First-principles data

compound & space group & system & method & remark & result & experiment \\
\hline
Pt4Cu5Al3 & P3m1 & - & DFT (PBEsol) & - & DOS within ~0.4 eV of EF 0.337 states/eV per atom & - \\
CaPt2ZnGa & No. 129 & - & AM05 & - & E_f -0.76 eV atom⁻¹ & - \\
CSe2 & No. 205 & at 0.5 GPa & HSEsol & - & computed band-gap energy 2.99 eV & - \\
ordered ScSbS0.5Te2.5 & - & free-standing 2D crystal & rev-vdW-DF2 & doubtful & electron affinity 4.40 eV & - \\
ordered CsCaAs0.25P0.25Sb0.5 & No. 39 & - & DFT (r2SCAN) & - & longest Cs bond length in the first coordination shell 4.719 Å & - \\
Pb3BiO6 & No. 148 & - & DFT (PBEsol) & - & DOS within ~0.2 eV of EF 0.125 states/eV per atom & - \\
NaAuSe2 & No. 12 & - & MACE-MPA-0 (machine-learned potential) & - & E_f -0.53 eV atom⁻¹ & - \\
stannite Cu2HgSnSe4 & I-42m & - & PET-OMAD-S (machine-learned potential) & - & atomic volume 24.1 Å³ per atom & volume = 24.25 Å³/atom (diffraction) \\
cubic quadruple perovskite SrMn7O12 & - & - & HSEsol & - & computed band-gap energy 0.00 eV & - \\
TiMnCoSn & No. 216 & - & BEEF-vdW & - & E_f -0.24 eV atom⁻¹ & - \\
FeCo5Ga4 & No. 123 & - & mTASK & - & DOS within ~0.2 eV of EF 0.338 states/eV per atom; spin polarization around the Fermi energy 35.09 %; largest local magnetic moment (spin contribution) 3.091 μ_B & - \\
V5AuC2 & No. 71 & - & DFT (PBEsol) & - & atomic volume 11.5 Å³ per atom & - \\
Pt3Si & Pm-3m & - & RPA@PBEsol & doubtful: it includes the strain energy of another functional's geometry & E_f -0.32 eV atom⁻¹ & Pt3Si (phase not stated): formation enthalpy = -211 kJ/mol (298 K) \\
Ga2AlAs3 & C222 & - & hybrid DFT (HSE06) & - & computed band-gap energy 1.78 eV & - \\
BaTi2O5 & No. 62 & -0.75% biaxial strain in the (100) plane & hybrid DFT (HSE06) & - & computed Eg^dir 4.709 eV & - \\
SrTa4O11 & No. 182 & +2% uniaxial strain along [1-100] & DFT (r2SCAN) & - & me* 2.32 m₀ & - \\